When CsLiPbF6 (space group P312) is calculated with DFT (PBEsol), the average volume per atom is 19 Å³ per atom.
When Nb3Rh (space group Fm-3m) is calculated with r2SCAN meta-GGA, the average volume per atom is 17 Å³ per atom. Experiment gives Nb3Rh (Pm-3n) a volume of 16.73 Å³/atom (diffraction).
When La2AgCu (space group Amm2) is calculated with HSE06 hybrid DFT, the average volume per atom is 28 Å³ per atom.
We ran BEEF-vdW on HfTa3CN3 (space group Pm-3m) and found that its average volume per atom is 11 Å³ per atom.
We ran DFT (PBEsol) on NiTe2 (space group Pa-3) and found that its average volume per atom is 21 Å³ per atom. As measured, NiTe2 (P-3m1) has a volume of 22.94 Å³/atom (diffraction).
We ran r2SCAN meta-GGA on Cd2AgZn (space group P4mm) and found that its average volume per atom is 18 Å³ per atom.
When ordered Hg0.5Cd0.5S0.5Te0.5 (space group P3m1) is calculated with HSE06 hybrid DFT, the average volume per atom is 30 Å³ per atom.
We ran HSE06+D3(BJ) on InSbTe3 (space group Cmc2_1) and found that its average volume per atom is 30 Å³ per atom.
When RhBiSe (space group P2_13) is calculated with HISS, the average volume per atom is 21 Å³ per atom.
When CH5NO2 (space group Pc) (at a pressure of 3 GPa) is calculated with HSE06+D3(BJ), the average volume per atom is 8 Å³ per atom.
When Si2Ge3C (space group Imm2) (+1% (001) biaxial strain) is calculated with MS-B86bl, the average volume per atom is 18 Å³ per atom.
We ran WC on BaTe (space group Pm-3m) (at a pressure of 3 GPa) and found that its average volume per atom is 34 Å³ per atom. In the lab, BaTe (Fm-3m) at ambient pressure shows a volume of 42.62 Å³/atom (diffraction).
When HfCuGa2 (space group P4/mmm) is calculated with DFT-LDA, the average volume per atom is 15 Å³ per atom.
When Cd2MnI5Cl (space group Cm) (-3% uniaxial strain parallel to [100]) is calculated with r2SCAN+rVV10, the average volume per atom is 33 Å³ per atom.
We ran HSE06 hybrid DFT on ZnLaPt2Al2 (space group P-3m1) and found that its average volume per atom is 19 Å³ per atom.
When Cs2VI3F (space group Immm) (+3% uniaxial strain along [010]) is calculated with PET-OMat-S (machine-learned potential), the average volume per atom is 39 Å³ per atom.
When H2CdO2 (space group Cm) (+3% (001) biaxial strain) is calculated with DFT (PBEsol), the average volume per atom is 10 Å³ per atom. In the lab, unstrained H2CdO2 (Cm) shows a volume of 9.85 Å³/atom (diffraction).
When Cs2OsO2F4 (space group C2/m) (-1.2% uniaxial strain along [001]) is calculated with DFT (PBEsol), the average volume per atom is 18 Å³ per atom.
We ran r2SCAN meta-GGA on Ta3V (space group Cmcm) and found that its average volume per atom is 17 Å³ per atom.
When CaAg2La (space group Fm-3m) is calculated with r2SCAN meta-GGA, the average volume per atom is 26 Å³ per atom.
When TaW3Nb2 (space group Cmm2) is calculated with SOGGA, the average volume per atom is 16 Å³ per atom.
We ran HSE06 hybrid DFT on ScHfCu4 (space group P4/mmm) and found that its average volume per atom is 15 Å³ per atom.
When CdInAlO4 (space group Imma) is calculated with DFT (PBEsol), the average volume per atom is 12 Å³ per atom.
We ran SevenNet-l3i5 (machine-learned potential) on Zn2Y6Ga3Si (space group I4mm) and found that its average volume per atom is 23 Å³ per atom.
When Mg2Cd3STe4 (space group R3m) is calculated with DFT (PBEsol), the average volume per atom is 32 Å³ per atom.
We ran PET-MAD-S 1.6+D3(BJ) (machine-learned potential) on TlGaSSe (space group P6_3mc) and found that its average volume per atom is 26 Å³ per atom.
When Cs2NaAsBr2Cl4 (space group I4/mmm) is calculated with HSE06 hybrid DFT, the average volume per atom is 32 Å³ per atom.
We ran EAM (force field) on FePd2Cu (space group Fmmm) (remark: doubtful: it relaxed to a cell whose proportions differ from the given one's by over 8%) and found that its average volume per atom is 13 Å³ per atom.
We ran r2SCAN+SOC on Ag5In (space group R32) and found that its average volume per atom is 18 Å³ per atom.
We ran SevenNet-0 (machine-learned potential) on Mg2TiPb (space group C2/m) and found that its average volume per atom is 21 Å³ per atom.
We ran DFT (PBEsol) on BaZnPt2O6 (space group Amm2) and found that its average volume per atom is 13 Å³ per atom.
We ran PBEsol+D4+SOC on B4PAsSb2 (space group Pmm2) and found that its average volume per atom is 15 Å³ per atom.